Simulation summary

At the r²SCAN level, barium metavanadate (space group C222) shows a calculated band gap of 3.14 eV.

At the r2SCAN+U level, MgNi2F6 (space group P-31m) shows a calculated band gap of 5.29 eV.

At the r²SCAN level, TiCoPt (space group Pmmn) shows a calculated band gap of 0.00 eV.

Experiment gives CaMoO4 (I41/a) a band gap of 3.79 eV (tetragonal scheelite, powder, UV-vis diffuse reflectance). At the r2SCAN+U level, scheelite-type calcium molybdate (space group I41/a) shows a calculated band gap of 3.85 eV.

At the r²SCAN level, Hf2NbAl (space group Fm-3m) shows a calculated band gap of 0.00 eV.

Measurements on ZnGa2Se4 (I-4) find a band gap of 2.2 eV (defect chalcopyrite, 298 K, approximate). According to G0W0 with spin-orbit coupling, defect chalcopyrite ZnGa2Se4 (space group I-4) has a calculated band gap of 2.77 eV.

At the HSE level, PbMoF6 (space group P-1) shows a calculated band gap of 2.20 eV.

At the r²SCAN level, Mg3SeS2 (space group Cc) shows a calculated band gap of 3.74 eV.

At the r2SCAN+U level, Ba6Ni5O15 (space group R32) shows a calculated band gap of 1.43 eV.

According to r2SCAN+U, Gd2TiO5 (space group Pnma) has a calculated band gap of 3.93 eV.

According to r²SCAN, Li5AlCl8 (space group Cmmm) has a calculated band gap of 6.09 eV.

Measurements on Cs2LiYCl6 (Fm-3m) find a band gap of 7.5 eV (estimate from optical spectroscopy). According to HSE, elpasolite cesium lithium yttrium chloride (space group Fm-3m) has a calculated band gap of 6.33 eV.

According to HSE, CaMoO3 (space group Pnma) has a calculated band gap of 1.32 eV.

At the GGA-PBEsol level, Ti3SnN (space group P4/mmm) shows a calculated band gap of 0.00 eV.

According to HSE, chalcopyrite BeSnAs2 (space group I-42d) has a calculated band gap of 1.34 eV.

At the GW (G₀W₀@HSE06) level, Sr4Bi2O (space group I4mm) shows a calculated band gap of 1.97 eV.

At the HSE level, LiMgAs (space group P4/nmm) shows a calculated band gap of 1.89 eV.

At the r2SCAN+rVV10 level, Cs2WS4 (space group Pnma) shows a calculated band gap of 2.40 eV.

According to r2SCAN+rVV10, RbSrCl3 (space group R-3) has a calculated band gap of 5.83 eV.

At the r2SCAN+rVV10 level, Fe3CoGa (space group Cm) shows a calculated band gap of 0.00 eV.

As measured, GaAs (F-43m) has a band gap of 1.35 eV (ZnS type, 298 K). According to HSE, zinc-blende GaAs (space group F-43m) has a calculated band gap of 1.36 eV.

Experimentally, BaS3 (P-421m) has a band gap of 2.51 eV (nanostructure, diffuse reflectance). At the HSE level, BaS3 (space group P-421m) shows a calculated band gap of 2.47 eV.

In experiments on (S8)3(AsI3) (R3m), the band gap is 2.31 eV. According to HSE, (S8)3(AsI3) (space group R3m) has a calculated band gap of 2.87 eV.

At the HSE level, CuMnGaSe3 (space group Cm) shows a calculated band gap of 1.48 eV.